1. Ag1 Cu2 Ti1 in P4mm: TM N(E) within ~0.2 eV of E_F 0.812 states/eV per atom, average v_F 3.610 10⁵ m/s
2. N1 Ta3 in P-6m2: optB88-vdW N(E) within ~0.2 eV of E_F 0.745 states/eV per atom, average v_F 3.842 10⁵ m/s
3. CoNi3Cu2 in P3m1: PBEsol+SOC N(E) within ~0.2 eV of E_F 0.988 states/eV per atom, largest atomic spin magnetic moment 1.675 μB, magnitude of the largest atomic orbital magnetic moment 0.075 μB
4. Ge1 Mn1 Sr1 in P4/nmm, +1% uniaxial deformation along [001]: OFR2 N(E) within ~0.2 eV of E_F 0.596 states/eV per atom, degree of spin polarisation around E_F -39.92 %, largest atomic spin magnetic moment 2.491 μB [experiment: unstrained Ge1 Mn1 Sr1 (P4/nmm): ordered moment = 3.29 μB (powder, for Mn, neutron diffraction)]
5. Ag1 Mo1 Ru2 in P4/mmm: HISS+SOC N(E) within ~0.2 eV of E_F 0.879 states/eV per atom, average v_F 4.771 10⁵ m/s
6. Ga3 Pt1 Si2 Y3 in P-62m: r²SCAN N(E) within ~0.2 eV of E_F 0.409 states/eV per atom
7. Cu8 Ga1 in I4/mmm: LDA N(E) within ~0.2 eV of E_F 0.301 states/eV per atom
8. Au1 Bi1 O1 Te1 in P4/nmm: GGA-PBEsol N(E) within ~0.2 eV of E_F 0.064 states/eV per atom, Hill shear modulus 35.80 GPa, aggregate Young's modulus Y (VRH) 93.65 GPa, single-crystal elastic constant C11 139.1 GPa, single-crystal elastic constant C12 70.87 GPa, single-crystal elastic constant C13 56.79 GPa
9. Al1 Ga1 Pt2 Sr1 in I-4m2: rev-vdW-DF2 N(E) within ~0.2 eV of E_F 0.465 states/eV per atom
10. Ni1 Pt7 in Fm-3m, (001) in-plane biaxial strain of +2%, no out-of-plane cell relaxation: optB88-vdW N(E) within ~0.2 eV of E_F 1.810 states/eV per atom, degree of spin polarisation around E_F -25.39 %, largest atomic spin magnetic moment 0.898 μB
11. Ba1 Ge2 La1 Sn2 in P-3m1: SCAN+rVV10 N(E) within ~0.2 eV of E_F 0.470 states/eV per atom
12. Zr2CuHg in P4/mmm: MN12-SX N(E) within ~0.2 eV of E_F 0.662 states/eV per atom, average v_F 6.021 10⁵ m/s
13. Ta1 V1 in P4/nmm, at the lattice parameters of VW: optPBE-vdW N(E) within ~0.2 eV of E_F 1.462 states/eV per atom, average v_F 4.103 10⁵ m/s
14. Al1 Ga4 N4 Sb1 in R3m: GGA-PBEsol N(E) within ~0.2 eV of E_F 0.112 states/eV per atom
15. Au1 In1 Pd2 in P4/mmm: LDA N(E) within ~0.2 eV of E_F 0.172 states/eV per atom, average v_F 6.272 10⁵ m/s
16. C1 Ti3 in Cmmm: r²SCAN+D3(BJ)-ATM N(E) within ~0.2 eV of E_F 0.677 states/eV per atom, average v_F 2.898 10⁵ m/s, polarization-averaged intraband plasma energy 3.623 eV, bulk resistivity × MFP, directional mean 12.97 10⁻¹⁶ Ω m²
17. Ta3 Ti2 in C2/m: OFR2 N(E) within ~0.2 eV of E_F 1.568 states/eV per atom
18. Au1 Ge1 In1 in F-43m: r²SCAN N(E) within ~0.2 eV of E_F 0.323 states/eV per atom, average v_F 9.722 10⁵ m/s
19. Cu1 Sn2 in C2/c: HSE N(E) within ~0.2 eV of E_F 0.351 states/eV per atom
20. Al1 Ge1 Ta4 in I422: r²SCAN N(E) within ~0.2 eV of E_F 0.550 states/eV per atom
21. Al4 Cu1 Ir2 Ni1 in Cmmm: r²SCAN+rVV10 N(E) within ~0.2 eV of E_F 0.270 states/eV per atom
22. Co1 La1 P1 in I41md, (001) in-plane biaxial strain of +1.6%, no out-of-plane cell relaxation: HSE N(E) within ~0.2 eV of E_F 0.533 states/eV per atom, E_strained − E_unstrained 7.802 meV per atom, mean biaxial stress (tension positive) 4.038 GPa
23. vanadium diphosphide in C2/m, +1.6% uniaxial deformation along [001]: HSE N(E) within ~0.2 eV of E_F 0.060 states/eV per atom, E_strained − E_unstrained 3.727 meV per atom, σ (uniaxial, tension positive) 5.588 GPa
24. SrMgPt2Al in I-4m2: GGA-PBEsol N(E) within ~0.2 eV of E_F 0.414 states/eV per atom, Hill shear modulus 29.98 GPa, aggregate Young's modulus Y (VRH) 81.09 GPa, single-crystal elastic constant C11 120.5 GPa, single-crystal elastic constant C12 63.71 GPa, single-crystal elastic constant C13 80.42 GPa
25. Cu1 Nb1 Ti1 in P4/nmm: SCAN N(E) within ~0.2 eV of E_F 0.874 states/eV per atom
26. Cu1 Ni1 Sc1 Sn1 in F-43m, at the lattice parameters of ScPtNiSn: r²SCAN N(E) within ~0.2 eV of E_F 0.411 states/eV per atom, average v_F 4.499 10⁵ m/s, largest atomic spin magnetic moment 0.000 μB, polarization-averaged intraband plasma energy 3.801 eV, bulk resistivity × MFP, directional mean 16.48 10⁻¹⁶ Ω m²
27. hafnium tin carbide MAX phase: r²SCAN N(E) within ~0.2 eV of E_F 0.350 states/eV per atom
28. S3 Se1 Te2 Ti3 in P31m: HSE06+D3(BJ) N(E) within ~0.2 eV of E_F 0.217 states/eV per atom
29. Hf2Ge in I4/mcm, -3% biaxial strain in the (001) plane, other dimensions held: HSE N(E) within ~0.2 eV of E_F 0.336 states/eV per atom, E_strained − E_unstrained 38.12 meV per atom, mean biaxial stress (tension positive) -11.30 GPa
30. IrB in Pnma: GGA-PBEsol N(E) within ~0.2 eV of E_F 0.115 states/eV per atom
31. AuInTe4 in C2/m, -1.5% biaxial strain in the (001) plane: LDA N(E) within ~0.2 eV of E_F 0.499 states/eV per atom
32. HfNbRuZn in I4/mmm: r²SCAN N(E) within ~0.2 eV of E_F 0.674 states/eV per atom